According to PBEsol+DMFT, ZrMoN (P4/nmm) has a highest long-lived on-site d-electron moment in the paramagnetic (PM) phase of 0.091 μB, a largest instantaneous d-shell magnetic moment of 1.737 μB and a m*/m$_{band}$ of 1.076. At the WC level, tetragonal Zr$_2$N (zirconium nitride) (#141) (+4.5% (001) biaxial strain) shows a theoretical bandgap of 0.00 eV. According to LDA, tetragonal Zr-Hf-Ru compound ZrHf$_2$Ru (#99) (at the lattice parameters of ZrTa$_2$Ru) has a DOS within ~0.2 eV of E$_F$ of 1.016 states/eV per atom and a mean Fermi velocity ⟨v$_F$⟩ of 3.940 10⁵ m/s. According to HISS+SOC, CaSiSeO6 (P312) has an elastic modulus C$_{33}$ of 183.2 GPa, an elastic modulus C$_{44}$ of 58.94 GPa, a Poisson's ratio from the Hill-averaged bulk and shear moduli of 0.260, a longitudinal sound velocity v$_l$ (polycrystalline) of 7.978 km s⁻¹, a transverse wave speed c$_T$ in a polycrystalline solid of 4.543 km s⁻¹ and a Debye temperature (elastic) of 680.8 K. According to r2SCAN, rhombohedral In$_6$CdSr$_3$O$_{12}$Te (#160) has a static dielectric constant ε$_0$ of 9.2. According to N12, monoclinic ordered ScOI$_{0.5}$Br$_{0.5}$ (#12) has an orientationally averaged electronic relative permittivity ε$_r$,∞ of 4.624 and a mean long-wavelength refractive index of 2.150. At the SevenNet-l3i5 (machine-learned potential) level, rhombohedral Ga$_4$AsBi$_3$ (#160) (remark: without LO-TO splitting) shows a top zone-centre optical mode of 206 cm⁻¹. According to optB86b-vdW, orthorhombic Ca-Ru-Zn compound CaRuZn (#74) has a ΔH$_f$ of -0.18 eV/atom. At the SevenNet-0 (machine-learned potential) level, trigonal Pt-Cu-Al compound PtCuAl (#164) (remark: without LO-TO splitting) shows a top zone-centre optical mode of 248 cm⁻¹. According to LDA, trigonal TaHf$_2$Se$_4$Te$_2$ (#156) (uniaxial [1-100] strain of +0.5%) has a theoretical bandgap of 0.00 eV. At the PBEsol level, hexagonal InHf$_4$GeN$_2$ (#187) shows a DOS within ~0.2 eV of E$_F$ of 0.374 states/eV per atom, an isotropic shear modulus μ (Hill approximation) of 89.17 GPa, a Young's modulus (Voigt–Reuss–Hill average) of 227.1 GPa, an elastic modulus C$_{11}$ of 269.0 GPa, an elastic modulus C$_{12}$ of 92.42 GPa and an elastic modulus C$_{13}$ of 132.0 GPa. At the MACE-MPA-0 (machine-learned potential) level, orthorhombic Y$_2$Si$_3$ (yttrium silicide) (#44) shows an atomic volume of 21.3 Å3/atom. According to AM05, orthorhombic Mo-Ni-Rh compound Mo$_2$NiRh (#25) (at the lattice parameters of Mo$_2$IrRh) has a DOS within ~0.2 eV of E$_F$ of 0.821 states/eV per atom and a mean Fermi velocity ⟨v$_F$⟩ of 3.755 10⁵ m/s. At the LDA level, CN (Pnnm) (remark: without LO-TO splitting) shows a top zone-centre optical mode of 1349 cm⁻¹. In the lab, CN (Pbca) shows a highest zone-centre phonon of 2340 cm⁻¹ (20 K, Raman spectroscopy). At the r2SCAN level, trigonal Sc$_3$GeS$_2$ (#164) shows a phonon-induced electrical resistivity parallel to the basal plane at 300 K of 34.57 μΩ cm, a ρ$_c$ (phonon-limited, 300 K) of 40.21 μΩ cm, a λ$_e$-ph of 0.349 and an electron MFP at 300 K of 5.736 nm. At the OFR2 level, Ru2PdPtO8 (Immm) shows a DOS within ~0.4 eV of E$_F$ of 0.600 states/eV per atom.